Ga2B2NP3 (space group P3m1) by PET-OMat-S (machine-learned potential) → volume 14.3 Å³ per atom
In2Al6As7Bi (space group P3m1, no. 156) by PET-OMat-S (machine-learned potential) → volume 25.9 Å³ per atom
ZrV3Co4Ge4 (space group Pm) by MACE-MPA-0 (machine-learned potential) → volume 13.7 Å³ per atom
Cd3P2O8 (space group P-1, no. 2) by DFT-PBEsol → volume 13.2 Å³ per atom [experimental value: Cd3P2O8 (Cmce): volume 12.59 Å³/atom (diffraction)]